zircon-type ThGeO₄
functional: HSE06
volume: 14.3 Å³ per atom
measured: volume 14.24 Å³/atom (diffraction)

Li4CuCl5 [P2/m]
functional: r2SCAN
formation energy: -1.75 eV per atom

KAgPbF₆ [R3]
functional: r2SCAN
formation energy: -2.15 eV per atom

Cr₇Ni₂Sb₈ [Cm]
functional: r2SCAN
volume: 20.0 Å³ per atom

Ti₂VMnOs₄ [P4/mmm]
functional: r2SCAN
largest atomic moment: 3.49 μB
magnetisation: 0.40 T
size of the spin polarisation at Fermi level: 60 %
lead of parallel spins over the best other order: 19 meV per magnetic atom

RbBePO₄ [Pna2₁]
functional: PBE0
net magnetic moment: 0.00 μB per atom

PdSnTe [P213]
functional: r²SCAN+rVV10
formation energy: -0.44 eV per atom

LiNi₂CuB₂ [P2₁]
functional: r2SCAN
density: 5.90 g/cm³
energy above competing phases: 42 meV/atom
cohesive energy: 4.77 eV/atom
states at Fermi level: 0.27 per eV per atom

Sr2Fe2O5 [Cmmm]
functional: HSE06
formation energy: -2.29 eV per atom
measured: Sr2Fe2O5 (Ima2): formation enthalpy -509.6 kcal/mol, or -2.455 eV/atom (298 K)

KFeOF2 [Imma]
functional: r²SCAN+U
density: 3.85 g/cm³
energy above competing phases: 56 meV/atom

EuAuGe [R32]
functional: r2SCAN
volume: 22.8 Å³ per atom
measured: EuAuGe (Imm2): volume 22.27 Å³/atom (diffraction)

CaNiO₃ [R3̄]
functional: r²SCAN+U
volume: 11.2 Å³ per atom